SrSe (P63/mmc) | r²SCAN with spin–orbit coupling | r2SCAN band gap with spin-orbit coupling 2.72 eV [lab value: SrSe (NaCl type, Fm-3m): band gap 3.81 eV (single crystal, 2 K, indirect, X conduction band to Gamma valence band)]
NaGaSn2Br6 (R3) | r²SCAN with spin–orbit coupling | r2SCAN band gap with spin-orbit coupling 2.44 eV
C12H16B2Mg (P21/c) | r²SCAN with spin–orbit coupling | r2SCAN band gap with spin-orbit coupling 3.43 eV
RbY3F10 (P63mc) | r²SCAN with spin–orbit coupling | r2SCAN band gap with spin-orbit coupling 8.02 eV
Lu(IO3)F2 (C2) | r²SCAN with spin–orbit coupling | r2SCAN band gap with spin-orbit coupling 4.23 eV
Sr2ZnMoO6 (P21/c) | r²SCAN with spin–orbit coupling | r2SCAN band gap with spin-orbit coupling 2.52 eV [lab value: Sr2ZnMoO6 (I4/m): band gap 2.7 eV (powder, diffuse reflectance)]
C12H16MgO8 (P21/c) | r²SCAN with spin–orbit coupling | r2SCAN band gap with spin-orbit coupling 3.78 eV
Ca2HfZrO6 (P21/c) | r²SCAN with spin–orbit coupling | r2SCAN band gap with spin-orbit coupling 4.74 eV
Sr2CaTi3O9 (P4/mmm) | r²SCAN with spin–orbit coupling | r2SCAN band gap with spin-orbit coupling 2.26 eV
C13H19N3O5 (P21) | r²SCAN with spin–orbit coupling | r2SCAN band gap with spin-orbit coupling 3.46 eV
Pb3TiO5 (P21) | r²SCAN with spin–orbit coupling | r2SCAN band gap with spin-orbit coupling 2.85 eV
LiB(OH)4 (Pbca) | r²SCAN with spin–orbit coupling | r2SCAN band gap with spin-orbit coupling 6.24 eV
Rb2Zn3GeP4 (C222) | r²SCAN with spin–orbit coupling | r2SCAN band gap with spin-orbit coupling 0.30 eV
C17H15BrO3S (P-1) | r²SCAN with spin–orbit coupling | r2SCAN band gap with spin-orbit coupling 3.44 eV
SrCaGaGeN (P21/m) | r²SCAN with spin–orbit coupling | r2SCAN band gap with spin-orbit coupling 0.20 eV
K2GeSi3O9 (P63/m) | r²SCAN with spin–orbit coupling | r2SCAN band gap with spin-orbit coupling 5.18 eV
C18H20N2Se2 (P-1) | r²SCAN with spin–orbit coupling | r2SCAN band gap with spin-orbit coupling 2.37 eV
Na2CaZnAs2 (Pmc21) | r²SCAN with spin–orbit coupling | r2SCAN band gap with spin-orbit coupling 0.66 eV
wurtzite BP (P63mc) | r²SCAN with spin–orbit coupling | r2SCAN band gap with spin-orbit coupling 1.18 eV [lab value: BP (zinc blende, F-43m): band gap 2.0 eV]
Cs2Ti2O5 (C2/m) | r²SCAN with spin–orbit coupling | r2SCAN band gap with spin-orbit coupling 3.91 eV
CuCd2InS4 (I-42m) | r²SCAN with spin–orbit coupling | r2SCAN band gap with spin-orbit coupling 0.59 eV
Ca2(SO4)(OH)2 (C2/c) | r²SCAN with spin–orbit coupling | r2SCAN band gap with spin-orbit coupling 5.88 eV
C26H28N6O4S2 (P-1) | r²SCAN with spin–orbit coupling | r2SCAN band gap with spin-orbit coupling 2.88 eV
Sr2Mg2P3 (C2/m) | r²SCAN with spin–orbit coupling | r2SCAN band gap with spin-orbit coupling 0.75 eV
(N2H6)Br2·2H2O (P21/c) | r²SCAN with spin–orbit coupling | r2SCAN band gap with spin-orbit coupling 5.04 eV
BaBAsS4 (Pnma) | r²SCAN with spin–orbit coupling | r2SCAN band gap with spin-orbit coupling 2.69 eV
TlAgTe3 (C2/c) | r²SCAN with spin–orbit coupling | r2SCAN band gap with spin-orbit coupling 0.55 eV
Cs2NpTa3O12 (R-3m) | r²SCAN with spin–orbit coupling | r2SCAN band gap with spin-orbit coupling 0.76 eV
C4H5BK2O7 (P212121) | r²SCAN with spin–orbit coupling | r2SCAN band gap with spin-orbit coupling 4.17 eV
C36H30N4 (P-1) | r²SCAN with spin–orbit coupling | r2SCAN band gap with spin-orbit coupling 0.69 eV
LiGa(NH2)4 (P21/c) | r²SCAN with spin–orbit coupling | r2SCAN band gap with spin-orbit coupling 3.77 eV
K3InF6 (Pn-3) | r²SCAN with spin–orbit coupling | r2SCAN band gap with spin-orbit coupling 6.30 eV